First-principles data

Calculations on Hf10PdC8S4 (space group P2/m) with DFT (r2SCAN) yield a shear modulus of 70 GPa and a Young's modulus of 184 GPa.
Calculations on Fe3Rh2Ga (space group P4/mmm) with DFT (r2SCAN) yield a shear modulus of 90 GPa and a Young's modulus of 235 GPa.
Calculations on CsTh2I5 (space group P-1) with r2SCAN+rVV10 yield a shear modulus of 9 GPa and a Young's modulus of 23 GPa.
As measured, CuAl2 (I4/mcm) has a shear modulus of 41.4 GPa (4.2 K, ultrasonic pulse-echo) and a Young's modulus of 105 GPa (body-centred tetragonal). Calculations on θ-CuAl2 (space group I4/mcm) with DFT (r2SCAN) yield a shear modulus of 43 GPa and a Young's modulus of 114 GPa.
With DFT (r2SCAN), we obtain for Hg2ZnO3 (space group Cmc21) a shear modulus of 9 GPa and a Young's modulus of 26 GPa.
Calculations on GeSi6C7 (space group R3) with DFT (r2SCAN) yield a shear modulus of 197 GPa and a Young's modulus of 455 GPa.
Calculations on CsLiCa2Re2O10 (space group P4/nmm) with DFT (r2SCAN) yield a shear modulus of 14 GPa and a Young's modulus of 38 GPa.
Calculations on ZnSnSbP (space group Cc) with r2SCAN+rVV10 yield a shear modulus of 34 GPa and a Young's modulus of 87 GPa.
With r2SCAN+rVV10, we obtain for Ag2BeSiSe2S2 (space group P1) a shear modulus of 19 GPa and a Young's modulus of 53 GPa.
Calculations on CsIn2SbSe2 (space group P-4m2) with r2SCAN+rVV10 yield a shear modulus of 16 GPa and a Young's modulus of 42 GPa.
With r2SCAN+rVV10, we obtain for HfS3 (space group P21/m) a shear modulus of 28 GPa and a Young's modulus of 70 GPa.
Calculations on YAuS2 (space group R-3m) with DFT (r2SCAN) yield a shear modulus of 10 GPa and a Young's modulus of 29 GPa.
With DFT (r2SCAN), we obtain for ordered IrGa0.25Al0.75 (space group P4/mmm) a shear modulus of 108 GPa and a Young's modulus of 285 GPa.
With r2SCAN+rVV10, we obtain for LiNiSn (space group P63/mmc) a shear modulus of 37 GPa and a Young's modulus of 98 GPa.
With r2SCAN+rVV10, we obtain for Ag4F3 (space group P-3m1) a shear modulus of 19 GPa and a Young's modulus of 53 GPa.
Calculations on CsNaO (space group P213) with DFT-PBEsol yield a shear modulus of 11 GPa and a Young's modulus of 29 GPa.
Calculations on LaAsS (space group P21/m) with r2SCAN+rVV10 yield a shear modulus of 47 GPa and a Young's modulus of 116 GPa.
With DFT (r2SCAN), we obtain for Ta3Pt2 (space group I4/mmm) a shear modulus of 80 GPa and a Young's modulus of 216 GPa.
With DFT (r2SCAN), we obtain for Sc5Pt2In4 (space group Pbam) a shear modulus of 48 GPa and a Young's modulus of 123 GPa.
With DFT (r2SCAN), we obtain for Zr3C2Te (space group R-3m) a shear modulus of 111 GPa and a Young's modulus of 272 GPa.
With r2SCAN+U, we obtain for Cu7NiO8 (space group P4/mmm) a shear modulus of 55 GPa and a Young's modulus of 144 GPa.
Calculations on ordered Hf0.8Ti0.2C (space group I4/m) with DFT (r2SCAN) yield a shear modulus of 190 GPa and a Young's modulus of 453 GPa.
With DFT (r2SCAN), we obtain for Ta3W2Au2 (space group I4/mmm) a shear modulus of 72 GPa and a Young's modulus of 196 GPa.
With DFT (r2SCAN), we obtain for Zr2Ni7 (space group C2/m) a shear modulus of 81 GPa and a Young's modulus of 213 GPa.
Calculations on Ta10NbPd (space group Cmmm) with DFT (r2SCAN) yield a shear modulus of 73 GPa and a Young's modulus of 195 GPa.
Calculations on Ni9Al6Si10 (space group R-3m) with DFT (r2SCAN) yield a shear modulus of 90 GPa and a Young's modulus of 228 GPa.
With DFT (r2SCAN), we obtain for Gd2YMg2Si3O11N (space group I-4) a shear modulus of 94 GPa and a Young's modulus of 237 GPa.
With DFT (r2SCAN), we obtain for Ti2TaC3 (space group P4/nmm) a shear modulus of 216 GPa and a Young's modulus of 518 GPa.
With r2SCAN+rVV10, we obtain for GeNb3S6 (space group P63/mcm) a shear modulus of 52 GPa and a Young's modulus of 124 GPa.
With DFT (r2SCAN), we obtain for Ni2Pt3Au2 (space group I4/mmm) a shear modulus of 53 GPa and a Young's modulus of 146 GPa.
With r2SCAN+rVV10, we obtain for Zr2C (space group R-3m) a shear modulus of 67 GPa and a Young's modulus of 170 GPa.
Calculations on Ga14Se19 (space group C2) with r2SCAN+rVV10 yield a shear modulus of 22 GPa and a Young's modulus of 53 GPa.